First-principles data

According to DFT (LDA), polar orthorhombic (Pca21) ZrO2 with Sc on 6.25% of the cation sites, compensating vacancies on 1.56% of the O sites and uncompensated vacancies on 1.56% of the O sites (stress-free, one quasi-random Zr30Sc2O62 cell) (remark: not checked against measurements) has an a-axis lattice constant of 5.197 Å, a cell parameter b of 5.011 Å and a c of 5.034 Å. At the DFT-r2SCAN level, trigonal barium disilicide [P3̄m1, #164] shows a cell parameter a of 4.058 Å and a lattice constant c of 5.370 Å. Experiment gives it a = 4.061, c = 5.293 Å (polycrystal, powder XRD).